Calculated properties

| Formula | Space group | Case | Method | Remark | Result | measured |
|---|---|---|---|---|---|---|
| Hf2CrGa3 | Pbcm | - | GGA-PBE | - | net magnetic moment 0.00 μB/atom | - |
| NiTi2 | Fm-3m, #225 | - | GGA-PBEsol | without LO-TO splitting | highest zone-center phonon frequency 260 cm-1 | - |
| ordered In0.5Al0.5N | P-4m2, #115 | using the GaAlN2 cell parameters | GGA-PBEsol | - | hole mass (harmonic mean over directions) 0.462 m_e; shear modulus (Hill average) 59.93 GPa; Young's modulus (Hill average) 168.8 GPa; elastic constant C11 440.0 GPa; elastic constant C12 201.9 GPa | - |
| Pt5Pd3Si8 | Pm, #6 | ε_[001] = -1%, uniaxial | GGA-PBEsol | - | lattice constant a 5.572 Å; lattice constant b 3.580 Å; lattice constant c 11.81 Å; density 10.71 g/cm³; mean distance to the nearest neighbour 2.424 Å; shortest distance from Pt to its first shell of neighbours 2.417 Å | - |
| CdS | P63mc | +1% biaxial strain in the (10-10) plane, other dimensions held | GGA-PBE | - | mean electron effective mass 0.12 m_e | unstrained CdS (wurtzite, zincblende): electron mass 0.21 m_e (300 K) |
| Si8CGe7 | Amm2, #38 | ε_[100] = +2%, uniaxial | GGA-PBE | - | density of states within about 0.4 eV of the Fermi level 0.068 states/eV per atom | - |
| Au2H2PCl | Pm | on the lattice of Ag2H2PCl | PBE+D3(BJ) | - | calculated smallest direct gap 0.860 eV | - |
| C15 MgZn2 | Fd-3m | -3% biaxial strain in the (001) plane | MS2 | - | density of states within about 0.2 eV of the Fermi level 0.241 states/eV per atom | - |
| TaV5N6 | P-6m2, #187 | using the TaW5N6 cell parameters | vdW-DF-cx | - | density of states within about 0.4 eV of the Fermi level 0.204 states/eV per atom | - |
| CoPd3Ge2Si2 | Pm, #6 | at a pressure of 9 GPa | optB88-vdW | - | volume 14.4 Å³/atom | - |
| monoclinic ZrO2 | P21/c, #14 | -2% isotropic strain within the (001) plane | GGA-PBEsol | - | lattice constant a 5.026 Å; lattice constant b 5.108 Å; lattice constant c 5.400 Å; density 5.977 g/cm³; mean distance to the nearest neighbour 2.052 Å; shortest distance from O to its first shell of neighbours 2.014 Å | ZrO2 (P21/c): a = 5.151, b = 5.212, c = 5.317 Å (high-resolution neutron powder diffraction, on the paper's own axes); unstrained ZrO2 (baddeleyite, P21/c): density 5.69 g/cm³ (pigment, specific gravity) |
| Cs2Pb2Cl3IBr2 | Pmm2, #25 | - | r²SCAN | - | volume 40.7 Å³/atom | - |
| SnCdO2 | P4mm, #99 | - | PBE+D3(BJ) | - | calculated smallest direct gap 1.093 eV | - |
| CoB | Pnma, #62 | - | LDA | doubtful | density of states within about 0.2 eV of the Fermi level 0.170 states/eV per atom | - |
| BaSrTi2O6 | P4/mmm | at 6 GPa | rev-vdW-DF2 | - | volume 12.1 Å³/atom | - |
| Gd3Pd6Ni2Ga | P63/mmc, #194 | - | PBE+U | - | formation energy -0.66 eV/atom | - |